compound & symmetry & system & observed & method & remark & result \\
\hline
AlIrRuTi & #99 & +2.4% biaxial strain in the (110) plane & - & PBE & - & calculated VBM–CBM gap 0.00 eV \\
Mg2Ca2OF6 & #59 & +2% biaxial strain in the (001) plane & - & PBEsol & - & calculated VBM–CBM gap 4.49 eV \\
rhombohedral LaGaO3 & #167 & - & - & PBE & - & electron effective mass m* 0.47 m_0 \\
MgS & F-43m & - & - & PBE0@PBE & - & calculated VBM–CBM gap 5.35 eV \\
B2 LaMg & Pm-3m & - & volume = 31.05 Å³/atom (diffraction) & RPBE & - & mean atomic volume 32.2 Å^3/atom \\
Ge2BiSbTe5 & #8 & -2.25% biaxial strain in the (001) plane, other dimensions held & - & HSE06 & - & calculated VBM–CBM gap 0.28 eV \\
WTiAs2 & #44 & -1% biaxial strain in the (010) plane & - & PET-OMat-S (machine-learned potential) & without LO-TO splitting & ω_max(Γ) 330 cm-1 \\
Ga4Se3S & #156 & -1.2% biaxial strain in the (0001) plane & - & SevenNet-l3i5+D3(BJ) (machine-learned potential) & - & mean atomic volume 23.4 Å^3/atom \\
Zr2SrBaO6 & #225 & at 16 GPa & - & PET-OMAD-S (machine-learned potential) & - & mean atomic volume 13.2 Å^3/atom \\
CuAlTe2 & Amm2 & - & - & PET-MAD-S 1.6 (machine-learned potential) & doubtful: it includes the strain energy of another functional's geometry & formation enthalpy -0.13 eV per atom \\
VNb4C2N3 & #8 & - & - & PET-OMat-S (machine-learned potential) & - & formation enthalpy -0.79 eV per atom \\
body-centered tetragonal In & - & - & C11 = 44.5 GPa (single crystal, 293 K), C12 = 40 GPa (single crystal), C13 = 41.5 GPa (body-centered tetragonal, single crystal, 298 K, adiabatic), C33 = 44.4 GPa (single crystal, 293 K), C44 = 6.52 GPa (tetragonal, single crystal) & PET-MAD-S 1.6 (machine-learned potential) & - & elastic stiffness coefficient c11 41.10 GPa; elastic stiffness coefficient c12 35.40 GPa; elastic stiffness coefficient c13 35.51 GPa; elastic stiffness coefficient c33 48.50 GPa; elastic stiffness coefficient c44 3.69 GPa \\
Ge7C & #8 & - & - & MACE-MPA-0 (machine-learned potential) & - & G_VRH 32.96 GPa; E_Hill 85.61 GPa; Poisson's ratio (Voigt–Reuss–Hill average) 0.299; calculated Vickers hardness (empirical relation) 4.977 GPa; aggregate compressional wave velocity V_P 4.639 km/s; aggregate shear-wave velocity V_S 2.485 km/s \\
Co3PtSi4 & #38 & +2.25% shear strain between [100] and [001] & - & MACE-MPA-0 (machine-learned potential) & - & energy relative to the unstrained structure 1.637 meV atom⁻¹; shearing stress (τ) 1.942 GPa \\
Al4Rh3 & #8 & - & - & MACE-MPA-0 (machine-learned potential) & without LO-TO splitting & ω_max(Γ) 352 cm-1 \\
Al6Ga6CoLu4 & #229 & - & - & PBE & - & formation enthalpy -0.48 eV per atom \\
MgPbS2 & #156 & - & - & r²SCAN+rVV10 & - & electron effective mass m* 0.51 m_0 \\
GeSi3 & Fmm2 & - & - & GFN1-xTB (tight binding) & doubtful: the gap is so narrow that the bands may be crossed or inverted & calculated smallest direct gap 0.275 eV \\
Ni2Co3Fe5 & #65 & - & - & PBE & - & unit cell dimension a 3.845 Å; unit-cell parameter b 19.19 Å; lattice constant c 3.117 Å; crystallographic density D_x 8.281 g/cm³; mean nearest-neighbour distance 2.457 Å \\
NbCsO3 & #38 & - & - & GW (G0W0 from PBEsol) & - & calculated VBM–CBM gap 5.85 eV \\
Sn8PdNi & #21 & - & - & PBEsol & - & mean atomic volume 22.9 Å^3/atom \\
Ga6P2AsSb3 & #156 & - & - & PET-MAD-S 1.6 (machine-learned potential) & - & formation enthalpy -0.30 eV per atom \\
SnTiBa2O6 & #123 & +2% uniaxial strain along [001], other dimensions held & - & PBEsol & doubtful & reciprocal of the direction-averaged inverse hole effective mass 1.116 m_0 \\
MoWSe4 & #187 & +1.2% biaxial strain in the (0001) plane & Mo0.5W0.5Se2 (monolayer, P63/mmc): optical gap = 1.57 eV (monolayer, 300 K, photoluminescence) & rev-vdW-DF2 & - & calculated VBM–CBM gap 0.85 eV \\
Ca2Zn3O5 & Immm & at 16 GPa & - & PBE & - & calculated smallest direct gap 0.995 eV \\
Ni2Ru & #225 & - & - & PBE & - & mean atomic volume 14.8 Å^3/atom \\
InY3N4 & #65 & - & - & PBEsol & - & θ_D^el 550.5 K \\
Mo2W2Ge3Si5 & #6 & - & - & MACE-MPA-0 (machine-learned potential) & - & lowest Γ-point phonon frequency excluding acoustic modes (imaginary reported as negative) 123.8 cm-1 \\
InS & #194 & at 1.5 GPa & - & LDA (VWN) & doubtful: it includes the strain energy of another functional's geometry & enthalpy relative to the C2/m phase 233.8 meV atom⁻¹ \\
MoSe2 & - & two-dimensional (2D) nanosheet, on the lattice of MoS2 & - & PBEsol & - & electron affinity 3.82 eV \\
Sc2GaN3 & #156 & - & - & PBEsol & - & reciprocal of the direction-averaged inverse hole effective mass 3.402 m_0 \\
LuLa3O6 & #6 & - & - & MACE-MPA-0 (machine-learned potential) & - & mean atomic volume 16.1 Å^3/atom \\